Computed values

Task: estimate the DFT-PBE result for Ge3C (space group No. 8).
Answer: average volume per atom 18 Å^3/atom

Q: What does DFT-PBE give for Sn3Ge4Si3 (space group No. 160)?
A: The average volume per atom is 27 Å^3/atom.

Q: What does DFT-PBEsol give for wurtzite AlN (space group P63mc) (+2.4% uniaxial strain along [0001]) (remark: without LO-TO splitting)?
A: The highest phonon wavenumber at q = 0 (without LO–TO splitting) is 698 1/cm.
In experiments on AlN (F-43m), the highest zone-centre phonon is 646 cm⁻¹ (film, infrared spectroscopic ellipsometry).

Task: estimate the rVV10 result for Sn2SSe (space group No. 26).
Answer: G_VRH 16.86 GPa, VRH Young's modulus 42.75 GPa and isotropic Poisson ratio (VRH) 0.268

Task: estimate the DFT-PBEsol result for Sn2Co3Mn3 (space group No. 38) ((001) in-plane biaxial strain of -1%).
Answer: magnetic moment 1.4 μB per atom

Task: estimate the DFT-PBE result for AlMg (space group No. 123).
Answer: density of electronic states g(E) within roughly 0.4 eV on either side of the Fermi level 0.409 states/eV per atom

Task: estimate the DFT-PBEsol result for HgZnSSe (space group No. 160) (ε_[11-20] = -2%, uniaxial) (remark: doubtful: the gap is so narrow that the bands may be crossed or inverted).
Answer: calculated band gap Eg 0.1 eV

Task: estimate the DFT-PBEsol result for AgNb (space group No. 194) (at the lattice parameters of NbCu) (remark: doubtful).
Answer: density of electronic states g(E) within roughly 0.2 eV on either side of the Fermi level 0.565 states/eV per atom

Q: What does DFT-PBEsol give for In4Au (space group No. 12) (ε_[010] = +1.6%, uniaxial)?
A: The average volume per atom is 24 Å^3/atom.

Q: What does r2SCAN+D3(BJ) give for a sheet of SnCdSe2?
A: The electron effective mass is 0.32 m_e.

Q: What does DFT-PBEsol give for CuAuBi2S4 (space group No. 6) ((001) in-plane biaxial strain of +0.75%)?
A: The ΔE vs. the undeformed cell is 0.767 meV/atom and the mean in-plane stress σ∥ (positive = tensile) is 0.787 GPa.

Q: What does SCAN give for MoSSe (space group P-6m2) (remark: doubtful: it includes the strain energy of another functional's geometry)?
A: The formation energy from the elements is -0.8 eV atom⁻¹.